formula & space group & case & functional & remark & result & lab value \\
\hline
ReTe$_{2}$ & Pa$\bar{3}$ & - & rev-vdW-DF2 & - & minimum optical phonon frequency ω$_{min}$ at the Γ point (imaginary modes negative) 35.71 cm-1 & - \\
ordered CuGa$_{0.5}$Al$_{0.5}$O$_{2}$ & P$\bar{3}$m1 & -1% uniaxial strain along [11-20] & revTPSS & doubtful & orientationally averaged effective hole mass (harmonic average) 2.712 mₑ & - \\
zinc-blende InP & F$\bar{4}$3m & - & PET-OMat-S (machine-learned potential) & without LO-TO splitting & highest phonon wavenumber at q = 0 (without LO–TO splitting) 283 cm-1 & highest zone-centre phonon = 308.2 cm⁻¹ (zincblende, 4.2 K, quoted from earlier work) \\
Fe3CoB4 & Pm & -1.5% uniaxial strain along [010] & PBE & - & DOS near E$_{F}$ (about ±0.2 eV) 0.678 states/eV per atom; electron spin polarization in an energy window around E$_{F}$ -70.70 %; maximum site-projected spin moment 1.319 μB; energy relative to the unstrained structure 1.629 meV/atom; uniaxial stress σ (positive in tension) -4.466 GPa & - \\
Ag & Fm$\bar{3}$m & - & EAM (force field) & - & VRH shear modulus G 29.82 GPa; VRH-averaged elastic modulus E 81.67 GPa; elastic stiffness constant C$_{11}$ 124.7 GPa; elastic stiffness constant C$_{12}$ 93.76 GPa; elastic stiffness constant C$_{44}$ 46.22 GPa & shear modulus = 30.3 GPa (293 K, isotropic aggregate), Young's modulus = 76 GPa (fcc, 293 K), C11 = 123 GPa, C12 = 93.4 GPa (single crystal, 293 K), C44 = 46.12 GPa (300 K, adiabatic) \\
ordered Sc$_{0.5}$Al$_{0.5}$N & P3m1 & - & PET-MAD-S 1.6 (machine-learned potential) & without LO-TO splitting & highest phonon wavenumber at q = 0 (without LO–TO splitting) 705 cm-1 & - \\
HfN$_{5}$Nb$_{2}$Ta$_{2}$ & I4/mmm & - & PBEsol & - & length of lattice vector a 3.098 Å; c-axis lattice parameter 22.31 Å; ρ 12.35 g cm⁻³; ⟨d$_{NN}$⟩ 2.183 Å & - \\
Ti & Im$\bar{3}$m & - & PBE & - & DOS near E$_{F}$ (about ±0.2 eV) 2.167 states/eV per atom; mean carrier speed at the Fermi energy 3.096 10⁵ m/s & - \\
S$_{2}$Zr & P2$_{1}$/c & - & PET-MAD-S 1.6 (machine-learned potential) & - & mean atomic volume 21 A^3/atom & - \\
NbPS$_{2}$Sc & R3m & -1.5% biaxial strain in the (0001) plane & LDA & - & DOS near E$_{F}$ (about ±0.2 eV) 0.417 states/eV per atom & - \\
AlCu$_{2}$Ni & R$\bar{3}$m & - & EAM (force field) & - & minimum optical phonon frequency ω$_{min}$ at the Γ point (imaginary modes negative) 67.76 cm-1 & - \\
ZrSe2 & P21/c & - & optB88-vdW & - & mean atomic volume 24 A^3/atom & - \\
GeSiW & Cmcm & +0.8% uniaxial strain along [100] & LDA & doubtful & DOS near E$_{F}$ (about ±0.2 eV) 0.151 states/eV per atom & - \\
C$_{9}$Si$_{3}$Sn$_{4}$ & P3m1 & +2.4% biaxial strain in the (0001) plane & BLYP & - & theoretical E$_{g}$ 0.0 eV & - \\
PdS$_{2}$ & Pbca & -3% uniaxial strain along [001], other dimensions held & PBE+D3(BJ) & doubtful: the k-mesh, or the interpolation on it, may be too coarse & energy relative to the unstrained structure 2.231 meV/atom; uniaxial stress σ (positive in tension) -1.361 GPa & - \\
Cd2GeSiN4 & Pc & - & PBE & - & mean atomic volume 13 A^3/atom & - \\